Computed values

Compound, Space group, Case, Functional, Remark, Cell volume per atom [Å3/atom], experiment
Y2SbTe, Fd-3m, -, PET-MAD-S 1.6 (machine-learned potential), -, 29.6, -
CsRuO3, R-3m, -, DFT-PBEsol, -, 16.7, -
perovskite KZnF3, Pm-3m, -, AM05, -, 13.6, volume = 13.29 Å³/atom (diffraction)
PdInSn4, P4/mmm, -, r²SCAN+SOC, -, 26.3, -
Sn2S3Se, C2/m, (001)-plane biaxial strain: -1%, r²SCAN+D3(BJ), -, 23.9, -
CaCrRh2, P4/mmm, under 12 GPa, DFT (LDA), doubtful, 14.0, -
CTe2, Pbcn, under 1.5 GPa, rVV10, -, 30.0, -
NbZr2C2, Immm, -, SevenNet-0 (machine-learned potential), -, 14.9, -
IrO2, P42/mnm, -, DFT (LDA), -, 10.4, volume = 10.68 Å³/atom (diffraction)
TiZrTaSe6, P3m1, (0001)-plane biaxial strain: -1.5%, rVV10, -, 23.2, -
InAl3N2As2, Cm, at 6 GPa, DFT-PBEsol, -, 16.0, -
SiGe4, R-3m, under 4.5 GPa, Tersoff (force field), -, 21.0, -
Pb2CdSnTe4, R3m, under 1.5 GPa, MACE-MPA-0 (machine-learned potential), -, 31.9, -
ZrTi5AlAs2, Amm2, -, DFT-PBEsol, -, 16.7, -
Cd3Zn5Se4Te4, R3m, -0.75% uniaxial strain along [0001], Stillinger-Weber (force field), -, 27.2, -
rock-salt GeS, Fm-3m, -, PET-OMat-S (machine-learned potential), -, 20.1, GeS (Pnma): volume = 20.48 Å³/atom (diffraction)
Sc5HfAg4, P4/mmm, -, DFT-r2SCAN, -, 20.6, -
C4OS5, Pc, under 2 GPa, r²SCAN+D3(BJ), -, 16.1, "C4OS5 (Pc) at ambient pressure: volume = 18.66 Å³/atom (294 K, diffraction)"
Rb3NbSe3Te, Cmc2_1, "ordered, space group Cm, 40% unlike pairs", PET-OMAD-S+D3(BJ) (machine-learned potential), -, 33.8, -
Ti6MnCo, Fmmm, -, PET-MAD-S 1.6 (machine-learned potential), -, 15.1, -
La2Ni2Au3, C2/m, -, MACE-MPA-0 (machine-learned potential), -, 20.5, -
Zn3S2Se, P63mc, at 2 GPa, DFT-PBEsol, -, 19.8, -
CaAu4Sn, F-43m, -, PET-OMat-S (machine-learned potential), -, 21.3, -
Cd2Hg2SSe3, P3m1, -, Stillinger-Weber (force field), -, 27.2, -